DFT results

yttrium gallium aluminum nitride (YGaAl₂N₄) (space group Cm, no. 8), same cell size and shape as ScGaAl₂N₄
functional: mBJ
calculated E_g^dir: 4.307 eV

Al₃As₂Sb (space group P3m1, no. 156), biaxially strained by +2% in the (0001) plane, cell otherwise fixed
functional: GGA-PBEsol
E_strain: 9.140 meV/atom
average in-plane stress (tensile positive): 2.855 GPa

intermetallic ScCuIn (space group P6₃/mmc, no. 194)
functional: HSEsol
average DOS within approximately ±0.2 eV of the Fermi level: 0.438 states/eV per atom
isotropic shear modulus μ (Hill approximation): 54.83 GPa
Hill Young's modulus E_H: 137.0 GPa
Voigt-Reuss-Hill Poisson ratio ν_VRH: 0.249
polycrystalline longitudinal sound velocity: 4.940 km s⁻¹
speed of sound (shear waves, polycrystal): 2.857 km s⁻¹

intermetallic TiMo₂ (space group P4/nmm, no. 129)
functional: PET-MAD-S 1.6 (machine-learned potential)
E_form: -0.09 eV atom⁻¹

intermetallic HfSc₃Ta₄Ga₄ (space group I4mm, no. 107), uniaxial strain ∥ [100]: -4.5%
functional: r²SCAN
min. optical phonon freq. at Γ (imag. as negative): 43.01 1/cm

GaAl₂BAs₄ (space group Amm2, no. 38)
functional: GFN1-xTB (tight binding)
bulk modulus B_0: 76 GPa

perovskite potassium zinc trifluoride
functional: HSE06+BSE
ground-state direct-exciton binding energy: 1.131 eV
BSE refractive index at 589 nm: 1.551
observed: refractive index 1.53 (at 589 nm)

fergusonite lutetium orthoniobate (space group C2/c, no. 15), (001)-plane biaxial strain: +2%
functional: HSE
a: 7.127 Å
cell parameter along the b axis: 11.08 Å
c: 5.067 Å
density ρ: 7.571 g/cm3
average nearest-neighbour interatomic distance: 1.935 Å
shortest O–neighbor distance in the first coordination shell: 1.849 Å
observed: LuNbO4 (C2/c): a = 6.981, b = 10.827, c = 5.041 Å (single crystal, single-crystal X-ray diffraction, on the paper's own axes)

Ba₂ZnCd₃Al₂Si₂ (space group C2, no. 5)
functional: GGA-PBEsol
E_form: -0.29 eV atom⁻¹

Y4CNS2 (space group P2/m)
functional: HSE
remark: doubtful: it includes the strain energy of another functional's geometry
E_form: -1.79 eV atom⁻¹

Ti2TaCN2 (space group Imm2)
functional: r²SCAN
resistivity ρ at 300 K: 19.1 micro-ohm cm

CdSnF6 (space group Fm-3m), at 16 GPa
functional: r²SCAN
static dielectric constant κ: 7.8

lanthanum lutetium tantalum oxide (LaLuTa₂O₈) (space group C2, no. 5)
functional: LDA
remark: doubtful
electron band mass: 1.29 m0

hafnium molybdenum platinum sulfide (HfMoPtS₆) (space group P3m1, no. 156)
functional: r2SCAN+rVV10
min. optical phonon freq. at Γ (imag. as negative): 23.78 1/cm

Y₂H₂ClI₃ (space group P3m1, no. 156)
functional: rVV10
hole eff. mass (directional harmonic avg.): 1.228 m0
isotropic shear modulus μ (Hill approximation): 16.88 GPa
Hill Young's modulus E_H: 42.64 GPa
c11: 88.23 GPa
c12: 24.23 GPa

Mg4ZnSe5 (space group R3m)
functional: SCAN
calculated E_g: 2.47 eV

BaAgSi3 (space group I4mm)
functional: LDA
average volume per atom: 19.8 Å³/atom

Rb2AgAuTe2 (space group P-6m2)
functional: PET-MAD-S 1.6+D3(BJ) (machine-learned potential)
remark: without LO-TO splitting
ω_max(Γ): 144 1/cm

In₃GaP₃As (space group Pm, no. 6), (001)-plane biaxial strain: -1.5%
functional: HSE
remark: without LO-TO splitting
ω_max(Γ): 358 1/cm

magnesium zinc hafnium oxide (Mg₃Zn₃HfO₈) (space group C2/m, no. 12)
functional: GGA-PBEsol
static dielectric constant κ: 19.0

TaCu3 (space group I4/mmm), on the lattice of TaNi3
functional: r²SCAN
average nearest-neighbour interatomic distance: 2.545 Å
mean Cu-site bond distance (CN = 12): 2.571 Å

Ba2RuZnO6 (space group Fm-3m), +2% uniaxial strain along [111]
functional: HSE
remark: not the ground state; doubtful: the run may have ended in a false, metastable or unconverged electronic or spin state
calculated E_g: 0.00 eV

cadmium mercury zinc selenide (Cd₂HgZnSe₄) (space group I4̄, no. 82)
functional: GGA-PBEsol
average volume per atom: 26.7 Å³/atom

In₃P₂As (space group C222, no. 21)
functional: PBEsol+D3
remark: doubtful: it includes the strain energy of another functional's geometry
E_form: -0.21 eV atom⁻¹

cadmium mercury zinc sulfide (CdHgZn₂S₄) (space group P3m1, no. 156)
functional: Stillinger-Weber (force field)
isotropic shear modulus μ (Hill approximation): 33.16 GPa
Hill Young's modulus E_H: 87.77 GPa
c11: 134.2 GPa
c12: 59.72 GPa
c13: 56.54 GPa
c33: 131.9 GPa

intermetallic Mg₂In (space group P6̄2m, no. 189)
functional: GGA-PBEsol
remark: without LO-TO splitting
ω_max(Γ): 231 1/cm

CoTiNi2N (space group P4/mmm)
functional: r²SCAN
remark: doubtful
average volume per atom: 10.8 Å³/atom

Sr₃SeTe₂ (space group P3̄m1, no. 164)
functional: HSE
calculated E_g^dir: 3.250 eV

magnesium molybdenum oxide (Mg₃MoO₆) (space group R3, no. 146)
functional: r²SCAN
remark: without LO-TO splitting
ω_max(Γ): 791 1/cm

Ge₂AlGa₃O₈ (space group P1, no. 1)
functional: r²SCAN
density ρ: 4.174 g/cm3
average nearest-neighbour interatomic distance: 1.806 Å
a: 5.050 Å
cell parameter along the b axis: 5.480 Å
c: 8.237 Å
average distance d_avg from Ga to the 4 nearest atoms: 1.844 Å

rhombohedral dibismuth triselenide, uniaxial strain ∥ [0001]: -1.5%
functional: LDA
remark: without LO-TO splitting
ω_max(Γ): 180 1/cm
observed: Bi2Se3 (R-3m): highest zone-centre phonon 178 cm⁻¹ (at 4 K, by Raman scattering, on a single crystal)

zirconium tantalum nitride (ZrTaN) (space group P4/nmm, no. 129)
functional: GGA-PBEsol
ρλ along the c-axis: 16.32 10⁻¹⁶ Ω m²